DFT results

At the r²SCAN+rVV10, from the Fermi surface level, orthorhombic Y₂Ir₂Sn [No. 71] shows an average plasma frequency of 3.92 eV.

According to hybrid DFT (HSE06), AgZnInTe3 [Cm] has a lattice thermal conductivity along the a axis at room temperature from the Boltzmann transport equation with HSE06 of 2.90 W m⁻¹ K⁻¹, a lattice contribution to the thermal conductivity along b at room temperature (Boltzmann transport, HSE06 hybrid functional) of 3.28 W m⁻¹ K⁻¹, a κL along c at room temperature (HSE06, phonon BTE) of 2.67 W m⁻¹ K⁻¹, a phonon mean free path at 50% cumulative lattice thermal conductivity at room temperature (BTE, HSE06) of 133.0 nm, a Tr(κL)/3 of the isotope-pure crystal at room temperature from the phonon Boltzmann equation with HSE06 of 2.98 W m⁻¹ K⁻¹ and a relative contribution of four-phonon processes to the scattering of heat-carrying modes at room temperature, from the Boltzmann transport equation with HSE06 of 23.0 %.

At the DFT (r2SCAN) level, orthorhombic Sc₂SeS₂ [No. 71] shows a κ_lat along the a axis at room temperature from the phonon Boltzmann equation in r2SCAN of 12.85 W m⁻¹ K⁻¹, a κL along b at room temperature (r2SCAN, phonon BTE) of 9.68 W m⁻¹ K⁻¹, a κL along c at room temperature (r2SCAN-BTE) of 7.43 W m⁻¹ K⁻¹, a phonon MFP at 50% of cumulative κL at room temperature from the Boltzmann transport equation with r2SCAN of 36.1 nm, a directionally averaged lattice thermal conductivity κl at room temperature for a monoisotopic composition (Peierls–Boltzmann equation, r2SCAN) of 10.12 W m⁻¹ K⁻¹ and a four-phonon (4ph) share of scattering among the phonons responsible for heat transport at room temperature from the Peierls–Boltzmann equation in r2SCAN of 13.5 %.

According to DFT-PBEsol, Cs3Cd7 [Cmmm] has a bulk resistivity at room temperature of 164.5 micro-ohm cm.

According to r²SCAN+rVV10, Al5As3S3 [Pmm2] has a V/N of 22.6 Å3/atom.

According to DFT (r2SCAN), β-NaFeO2-type LiGaS₂ has an εs of 7.3.

At the r²SCAN+rVV10 level, the (100) surface plane of orthorhombic In₃AsSe₂S [No. 31] shows a surface energy γ of 0.55 J m⁻².

According to DFT (r2SCAN), hexagonal ScHfSn [No. 194] has a net spin moment of 0.22 μB per atom.

At the DD-r²SCANH with spin-orbit coupling level, rhombohedral Sc₂Zr₅O₁₃ [No. 146] shows a DD-r2SCANH minimum direct gap minus fundamental gap of 0.11 eV.

According to DFT (r2SCAN), the (112̄6) surface plane of rhombohedral Y₃Rh₄Hg [No. 166] has a vacuum work function of 3.40 eV.

According to r²SCAN, with independent particles, monoclinic Ni₃Sn₄ [No. 12] has a thin-film extinction coefficient (k) at λ = 193 nm of 2.34 and a film n at 193 nm of 1.05.

According to hybrid DFT (HSE06), monoclinic CdZnAlSbTe₂ [No. 8] (temperature: 300) has a κL along c at room temperature (HSE06, phonon BTE) of 6.25 W m⁻¹ K⁻¹.

According to r²SCAN+rVV10, monoclinic PdGeTe₄ [No. 10] has a D_calc of 7.47 g/cc, a decomposition energy (negative if stable) of 23 meV per atom, a cohesion energy of 3.26 eV atom⁻¹ and a density of states at the Fermi energy of 0.42 per eV per atom.

According to DFT (r2SCAN), the (010) surface of Sc6Ni2Pd [Immm] (no spin) has a surface energy γ of 1.45 J m⁻².

According to r²SCAN0, triclinic Y₄Zr₃O₁₂ [No. 2] has a calculated minimum vertical gap between the valence and conduction bands of 7.14 eV, a D_calc of 5.49 g/cc and a decomposition energy (negative if stable) of -12 meV per atom.

At the rev-vdW-DF2 level, tetragonal SrBiS₂F [No. 129] shows a V/N of 22.9 Å3/atom. Experiment gives SrBiS2F (P4/nmm) a volume of 22.98 Å³/atom (300 K, diffraction).

According to phonons alone in r²SCAN, at 300 K, orthorhombic MgGa₂ [No. 55] has a r2SCAN electron mean free path at room temperature, including any spin-orbit correction of 7.6 nm and a ρph(300 K) from r2SCAN with any SOC correction of 25.22 micro-ohm cm.

According to r²SCAN+U, Ra4MnTiO8 [Cmmm] has a V/N of 16.0 Å3/atom.

According to DFT (r2SCAN), CaPdAu2 [P4/mmm] (no spin) has a V/N of 18.4 Å3/atom.

According to Eliashberg theory (on r²SCAN's linear response, with PBEsol's spin-orbit correction), hexagonal HfZr₃N₄ [No. 187] (spin-orbit: if heavy) has an isotropic Migdal–Eliashberg critical temperature of 0.0 K, a Tc (anisotropic Eliashberg, r2SCAN, any SOC correction included) of 0.0 K, an electron-phonon coupling constant of 0.24, an ω_log (r2SCAN, with any SOC correction) of 31.4 meV, a γ (r2SCAN, with SOC correction if any) of 2.95 mJ/(mol K²) and an electron–phonon coupling constant times mean square phonon energy (r2SCAN, including any spin–orbit correction) of 413 meV².

At the r²SCAN+U level, tausonite (SrTiO₃) shows a V/N of 12.0 Å3/atom. As measured, it has a volume of 11.91 Å³/atom (diffraction).

At the linear response in r²SCAN level, tetragonal Pd₂AgAl [No. 123] shows a r2SCAN electron-phonon coupling strength of 0.19.

At the DFT (r2SCAN) level, tetragonal BaMn₂P₂ [No. 139] shows a net spin moment of 0.00 μB per atom.

According to Boltzmann equation in r²SCAN+U, sarcopside-type Ni₃(PO₄)₂ [No. 14] (remark: without scattering by spins) has a r2SCAN+U Boltzmann-transport phonon thermal conductivity anisotropy factor (highest/lowest direction) at room temperature of 1.67, a smallest principal value of the lattice thermal conductivity tensor at room temperature from the Boltzmann transport equation with r²SCAN+U of 6.15 W m⁻¹ K⁻¹ and an average κ_lat (r2SCAN+U, 300 K) of 8.47 W m⁻¹ K⁻¹.